{"formula": "In3Cu2Ti3", "sg": "P-62m", "case": "-0.8% biaxial strain in the (0001) plane", "xc": "SevenNet-l3i5 (machine-learned potential)", "volume [Å³/atom]": 18}
{"formula": "PtLuCd2", "sg": "Cmcm", "xc": "PBEsol", "bulk modulus [GPa]": 98}
{"formula": "CaGeO3 wollastonite", "sg": "P-1", "case": "+0.8% biaxial strain in the (001) plane", "xc": "rigid-ion Morse (force field)", "volume [Å³/atom]": 15, "expt.": "unstrained CaGeO3 (P-1): volume = 14.31 Å³/atom (diffraction)"}
{"formula": "Au5Co2Si", "sg": "Pbam", "xc": "optB86b-vdW", "net magnetic moment [μB/atom]": 0.2}
{"formula": "ZnLiNaS2", "sg": "P3m1", "xc": "HSE06", "theoretical band gap [eV]": 3.1, "expt.": "ZnLiNaS2 (alloy, P-3m1): band gap = 3.41 eV (UV-Vis transmission)"}
{"formula": "WCr6Si", "sg": "Pm-3", "xc": "r2SCAN", "density of states within about 0.2 eV of the Fermi level [states/eV per atom]": 0.886, "shear modulus (Hill average) [GPa]": 113.3, "Young's modulus (Hill average) [GPa]": 297.5, "elastic constant C11 [GPa]": 479.3, "elastic constant C12 [GPa]": 157.2, "elastic constant C44 [GPa]": 89.26}
{"formula": "In2CdGeP4", "sg": "I-42m", "xc": "TM", "remark": "doubtful: it includes the strain energy of another functional's geometry", "formation energy [eV/atom]": -0.1}
{"formula": "Pt3C", "sg": "P6322", "xc": "r2SCAN", "formation energy [eV/atom]": 0.4}
{"formula": "PtIrGe2Si2", "sg": "R-3m", "xc": "r2SCAN", "density of states within about 0.2 eV of the Fermi level [states/eV per atom]": 0.199}
{"formula": "Al2CrNb3Si2", "sg": "P3m1", "xc": "PBEsol", "lowest optical phonon at the zone centre (negative if imaginary) [cm⁻¹]": 104.3}
{"formula": "PtNi3Co4", "sg": "P2/m", "xc": "PBEsol+SOC", "net magnetic moment [μB/atom]": 1.1}
{"formula": "AlMn2", "sg": "I4/mmm", "case": "-1% biaxial strain in the (110) plane", "xc": "r2SCAN", "volume [Å³/atom]": 11}